Computed values

crystal; symmetry; system; functional; remark; result; lab value
orthorhombic Zr2CO; #51; -; DFT-LDA; -; cell volume per atom 12.0 Å³ per atom; -
trigonal RbScGeCl6; #149; -1.5% biaxial strain in the (10-10) plane; GGA-PBEsol; -; cell volume per atom 30.3 Å³ per atom; -
BaNiSe3; P63/mmc; -; r²SCAN; -; ΔE_f -1.02 eV atom⁻¹; -
LaNi2As2; I4/mmm; -1.5% biaxial strain in the (001) plane; HSE; -; cell volume per atom 16.7 Å³ per atom; -
tetragonal Ca4CdAs; #123; -; BEEF-vdW; -; ΔE_f -0.51 eV atom⁻¹; -
rhombohedral KNbO3; R3m; +1% uniaxial strain along [1-100]; GGA-PBEsol; "doubtful: the cells may differ in a second way, such as a distortion that only some of them made, so their differences needn't come from the stated change; without LO-TO splitting"; ω_max(Γ) 576 cm-1; unstrained KNbO3 (R3m): highest zone-centre phonon 600 cm⁻¹ (A1(TO) frequency)
TiTa2Mo5; I4/mmm; -; r²SCAN; -; cell volume per atom 16.1 Å³ per atom; -
monoclinic Ti4S3O3; #5; -; MS-PBEl; doubtful: it includes the strain energy of another functional's geometry; ΔE_f -1.94 eV atom⁻¹; -
trigonal BaMg2AsBi; #156; -; r²SCAN; without LO-TO splitting; ω_max(Γ) 258 cm-1; -
LaTi2MgC; P4/mmm; -; GGA-PBEsol; without LO-TO splitting; ω_max(Γ) 506 cm-1; -
chalcopyrite cadmium germanium diarsenide; #122; -; r²SCAN; -; lowest optical phonon frequency at Γ (imaginary shown as negative) 46.72 cm-1; -
tetragonal Sc5Co4Fe; #123; -; r²SCAN; -; ΔE_f -0.25 eV atom⁻¹; -